Computed values

1. Sn4BiAs2 in C2/m: DFT-PBEsol atomic volume 26.5 Å3/atom
2. SbNbO₄ in C2/c: MACE-MPA-0 (machine-learned potential) atomic volume 13.7 Å3/atom [measured: SbNbO4 (Pna21): volume 13.47 Å³/atom (diffraction)]
3. Ba₄Au₂O in I4/mmm: DFT-PBEsol atomic volume 32.0 Å3/atom
4. Zn4SiGe3O12 in R3: DFT-r2SCAN atomic volume 9.2 Å3/atom
5. FeCr₂Se₄ in C2/m: DFT-r2SCAN atomic volume 19.8 Å3/atom
6. LaAuN in P4/nmm: DFT-PBEsol atomic volume 17.7 Å3/atom
7. Ba₂SrIn₂As₃P in Cm: DFT-PBEsol atomic volume 28.6 Å3/atom
8. CdGa₄Sb₄S in R3m: DFT-r2SCAN atomic volume 28.2 Å3/atom
9. Mn₂Pd₁₂BiSb in I4/mmm: DFT-r2SCAN atomic volume 15.8 Å3/atom
10. TiSn2TaSe3S5 in Pm: rev-vdW-DF2 atomic volume 23.0 Å3/atom
11. Pt₂Ag₃ in I4/mmm: DFT-r2SCAN atomic volume 16.3 Å3/atom
12. Cu₂HgSiSSe₃ in Cm: SevenNet-l3i5 (machine-learned potential) atomic volume 22.4 Å3/atom
13. Cs₂SnHg₂Te₄ in C2/m: SevenNet-0 (machine-learned potential) atomic volume 39.7 Å3/atom
14. MnPt₃Cu in Cmcm: DFT-PBEsol (remark: not the ground state) atomic volume 13.8 Å3/atom
15. ScGaO₃ in P6₃/mmc: DFT-r2SCAN atomic volume 11.0 Å3/atom
16. ScZrGe₄ in Amm2: PET-MAD-S 1.6 (machine-learned potential) atomic volume 18.4 Å3/atom
17. Ta₂Pd₁₈InGa₃ in I4/mmm: DFT-r2SCAN atomic volume 15.1 Å3/atom
18. Ca₆SnSiO₂ in Pmma: DFT-HSE06 atomic volume 21.7 Å3/atom
19. V₂Mo₂Si₇Ge in Cm: DFT-r2SCAN atomic volume 13.2 Å3/atom
20. Rb2AgAuH6 in I4/mmm: DFT-PBEsol atomic volume 15.1 Å3/atom
21. In₄GaNAs₄ in I-4: DFT-r2SCAN atomic volume 24.2 Å3/atom
22. CaRuB in P4/nmm: MS-PBEl atomic volume 21.7 Å3/atom
23. Mg4TeSe3 in Pm-3m: DFT-r2SCAN atomic volume 22.0 Å3/atom
24. TiNb₅Co₁₆Al₂ in Fmmm: SevenNet-0 (machine-learned potential) atomic volume 12.4 Å3/atom